1. CrPtF6 in P-1, triclinic, spins antiparallel between neighbouring (010) planes: PBEsol volume 12.3 Å³/atom
2. Sn3Ge2SiN8 in R3m, rhombohedral: HSE06 computed smallest direct gap 1.953 eV
3. Ag12In3Sn in Im-3m, cubic: PET-OMAD-S (machine-learned potential) volume 17.9 Å³/atom
4. Cu4Al in P213, -2% biaxial strain in the (110) plane: PBEsol volume 12.0 Å³/atom
5. Mg2STe in Cm: HSEsol (remark: doubtful: it includes the strain energy of another functional's geometry) energy relative to the I-42d order 41.48 meV/atom
6. PuO in R-3m, rhombohedral, uniaxially strained by +2.4% along [1-100]: TM largest spin moment on one atom 4.828 μB
7. Sr2MoO5 in I4mm, on the lattice of Ba2MoO5: GW (G0W0@HSE06) computed band gap 5.35 eV
8. Co3Si2 in R-3m, rhombohedral, at the lattice parameters of Co3Ge2: v2-sregTM net moment 0.29 μB/atom
9. TaSn2Pt2Se10 in P-3m1, trigonal, uniaxially strained by +1.6% along [1-100]: rVV10 density of states within about 0.4 eV of the Fermi level 0.303 states/eV per atom, energy relative to the unstrained cell 1.750 meV/atom, uniaxial stress, positive in tension 1.459 GPa
10. Mg2InSbO6 in R3, rhombohedral, uniaxially strained by +2% along [0001]: LAK median energy of the optical transitions 10.05 eV, energy relative to the unstrained cell 3.075 meV/atom, uniaxial stress, positive in tension 4.679 GPa
11. C7H8N2O2 in P-1: rVV10 lattice constant a 4.308 Å, density 1.465 g/cm³, mean distance to the nearest neighbour 1.145 Å; vs expt.: a = 4.462, b = 9.275, c = 10.541 Å (single crystal, 223 K, single-crystal X-ray diffraction, on the paper's own axes)
12. Ti3Sn in Cmcm, orthorhombic, -4.5% isotropic strain within the (001) plane: vdW-DF-cx volume 16.5 Å³/atom